Computed values

double perovskite Ba$_2$ScTaO$_6$ by HSE06 -> calculated smallest valence-to-conduction band separation at the same k-point 4.68 eV; vs expt.: band gap 4.66 eV (powder, diffuse reflectance)
Hg1 Po1 (P3$_1$21, no. 152) by HSE06 -> calculated smallest valence-to-conduction band separation at the same k-point 0.63 eV
O1 S1 Si1 (R$\bar{3}$, no. 148) by HSE06 -> calculated smallest valence-to-conduction band separation at the same k-point 5.70 eV
Eu1 H8 Tc1 (I4mm, no. 107) by HSE06 -> calculated smallest valence-to-conduction band separation at the same k-point 1.04 eV, ρ 4.47 g cm⁻³
CsCaSb (P63/mmc) by HSE06 -> calculated smallest valence-to-conduction band separation at the same k-point 1.04 eV
Cs3 Fe1 O4 (Fmm2, no. 42) by r2SCAN+U -> calculated smallest valence-to-conduction band separation at the same k-point 1.09 eV
Br5 Li1 Te1 Y2 (P1, no. 1) by HSE06 -> calculated smallest valence-to-conduction band separation at the same k-point 2.93 eV
Ba2YO3Cl (P4/nmm) by HSE06 -> calculated smallest valence-to-conduction band separation at the same k-point 4.95 eV
F3 H2 P1 (P1, no. 1) by HSE06 -> calculated smallest valence-to-conduction band separation at the same k-point 8.05 eV
Cl5 Cs1 Sn2 (I4/mcm, no. 140) by r2SCAN+rVV10 -> calculated smallest valence-to-conduction band separation at the same k-point 3.37 eV
Al1 O4 V1 (I$\bar{4}$, no. 82) by HSE06 -> calculated smallest valence-to-conduction band separation at the same k-point 5.18 eV
K2NaAgTe2 (P-4m2) by HSE06 -> calculated smallest valence-to-conduction band separation at the same k-point 2.07 eV